{"compound": "TaMn2Ga", "space_group": "P4/mmm", "method": "hybrid DFT (HSE06)", "net magnetic moment μ [μB/atom]": 1.48}
{"compound": "Sr2ScSbO6", "space_group": "R-3", "method": "LC-ωPBE", "minimum optical phonon frequency ω_min at the Γ point (imaginary modes negative) [1/cm]": 21.19}
{"compound": "Ge3Si4", "space_group": "R3m", "method": "DFT (r2SCAN)", "computed electronic band gap [eV]": 0.60}
{"compound": "CuAl2AsSe2", "space_group": "I-4m2", "method": "DFT-PBEsol", "remark": "doubtful", "static εr": 10.8}
{"compound": "Ni6SnSb", "space_group": "P-6m2", "method": "hybrid DFT (HSE06)", "computed electronic band gap [eV]": 0.00}
{"compound": "Nb10SnPb", "space_group": "C2/m", "system": "-0.75% uniaxial strain along [100]", "method": "PBEsol+DMFT", "largest persistent d-electron local moment in the paramagnet [Bohr magnetons]": 0.163, "largest instantaneous d-shell magnetic moment [Bohr magnetons]": 1.752, "quasiparticle mass renormalization": 1.116}
{"compound": "ZnO", "system": "biaxial ε∥ = -1%, (10-10) plane", "method": "hybrid DFT (HSE06)", "remark": "without LO-TO splitting", "highest optical phonon frequency at Γ [1/cm]": 553, "lab value": "ZnO (P63mc): highest zone-centre phonon 552 cm⁻¹ (the silent B1 mode, at 10 K, by inelastic neutron scattering, on a single crystal)"}
{"compound": "NbAlW10", "space_group": "P-1", "method": "PET-MAD-S 1.6 (machine-learned potential)", "volume [Å^3/atom]": 16.0}
{"compound": "Ag2ZnGeS2Te2", "space_group": "Fmm2", "method": "hybrid DFT (HSE06)", "remark": "doubtful: the gap is so narrow that the bands may be inverted", "me* [m_0]": 0.12}
{"compound": "Mo5IrAl2", "space_group": "P-4m2", "method": "DFT (r2SCAN)", "phonon-induced electrical resistivity parallel to the basal plane at 300 K [micro-ohm cm]": 28.31, "phonon contribution to the c-axis resistivity at 300 K [micro-ohm cm]": 25.92, "electron-phonon mass enhancement parameter λ": 0.547, "electron mean free path at 300 K [nm]": 4.335}
{"compound": "Ca2BiSbO6", "space_group": "C2/m", "system": "fixed Ca2InSbO6 cell", "method": "hybrid DFT (HSE06)", "computed smallest direct gap [eV]": 4.404}
{"compound": "Ta3RuCN3", "space_group": "Pm", "method": "DFT-PBEsol", "bulk modulus K [GPa]": 307}
{"compound": "MgHg3S2Te2", "space_group": "Pm", "system": "-0.8% biaxial strain in the (001) plane", "method": "DFT (r2SCAN)", "elastic strain energy [meV per atom]": 0.711, "mean in-plane normal stress in the tension-positive convention [GPa]": -0.474}
{"compound": "FeO2", "space_group": "P42nm", "method": "DFT-PBEsol", "highest spin magnetic moment among all atomic sites [Bohr magnetons]": 1.372}
{"compound": "SnGeSe4", "space_group": "C2", "method": "DFT (r2SCAN)", "minimum optical phonon frequency ω_min at the Γ point (imaginary modes negative) [1/cm]": 50.51}
{"compound": "HfCu", "space_group": "Pmma", "system": "fixed HfPd cell", "method": "hybrid DFT (HSE06)", "computed electronic band gap [eV]": 0.00}
{"compound": "Zr3GeO8", "space_group": "P-43m", "method": "DFT-PBEsol", "isotropic shear modulus μ (Hill approximation) [GPa]": 96.50, "modulus of elasticity (Hill average) [GPa]": 254.4, "elastic constant C11 [GPa]": 393.9, "elastic constant C12 [GPa]": 152.9, "elastic constant C44 [GPa]": 83.13}
{"compound": "YCuOTe", "space_group": "P4/nmm", "method": "DFT (LDA)", "volume [Å^3/atom]": 17.3}
{"compound": "Zr3Te", "space_group": "Pm-3n", "method": "DFT (r2SCAN)", "remark": "without LO-TO splitting", "highest optical phonon frequency at Γ [1/cm]": 215}
{"compound": "CdZn3Se3Te", "space_group": "R3m", "method": "DFT (r2SCAN)", "calculated density [g/cm^3]": 5.452, "average distance from each atom to its closest neighbor [angstrom]": 2.488, "length of lattice vector a [angstrom]": 4.164, "cell parameter along the c axis [angstrom]": 40.97, "mean Cd-site bond distance (CN = 4) [angstrom]": 2.666}
{"compound": "ordered In0.8Al0.2N", "space_group": "R3m", "system": "-4.5% [1-100] uniaxial strain", "method": "GFN1-xTB (tight binding)", "elastic strain energy [meV per atom]": 9.429, "uniaxial stress (tension positive) [GPa]": -4.002}
{"compound": "AlGa3P2AsSb", "space_group": "Pmm2", "method": "HISS", "volume [Å^3/atom]": 22.6}
{"compound": "Ag3AuIn8", "space_group": "Pm-3m", "method": "DFT-PBEsol", "ΔEf [eV atom⁻¹]": -0.08}
{"compound": "InB5Sb6", "space_group": "P3m1", "method": "PET-OMAD-S (machine-learned potential)", "isotropic shear modulus μ (Hill approximation) [GPa]": 22.80, "modulus of elasticity (Hill average) [GPa]": 61.69, "elastic constant C11 [GPa]": 142.1, "elastic constant C12 [GPa]": 48.38, "elastic constant C13 [GPa]": 41.43, "elastic constant C33 [GPa]": 96.14}
{"compound": "SrCaGe", "space_group": "F-43m", "method": "OFR2", "hole eff. mass (directional harmonic avg.) [m_0]": 0.600}
{"compound": "NaLi2BrI2", "space_group": "I4/mmm", "system": "at 3 GPa", "method": "DFT (r2SCAN)", "static εr": 10.0}
{"compound": "PbTiO3", "space_group": "P21/m", "method": "hybrid DFT (HSE06)", "computed electronic band gap [eV]": 4.06}
{"compound": "AgIn2PSe2", "space_group": "I-4m2", "system": "biaxial ε∥ = +1%, (001) plane", "method": "hybrid DFT (HSE06)", "computed electronic band gap [eV]": 0.82}
{"compound": "AgAuCl4", "space_group": "C2/c", "method": "r²SCAN+D3(BJ)", "computed electronic band gap [eV]": 0.76}
{"compound": "In2Ga3Al2Sb7", "space_group": "R3m", "method": "DFT (r2SCAN)", "ΔEf [eV atom⁻¹]": -0.23}
{"compound": "KCa2InBr6", "space_group": "R3", "system": "fixed KSr2InBr6 cell", "method": "DFT-PBEsol", "minimum optical phonon frequency ω_min at the Γ point (imaginary modes negative) [1/cm]": 31.95, "ε∞ (isotropic average)": 3.223, "polarization-averaged long-wavelength refractive index": 1.795, "birefringence Δn (ne − no)": -0.018}
{"compound": "NbIrCo2", "space_group": "P4/mmm", "system": "biaxial ε∥ = -1.6%, (110) plane", "method": "hybrid DFT (HSE06)", "volume [Å^3/atom]": 12.4}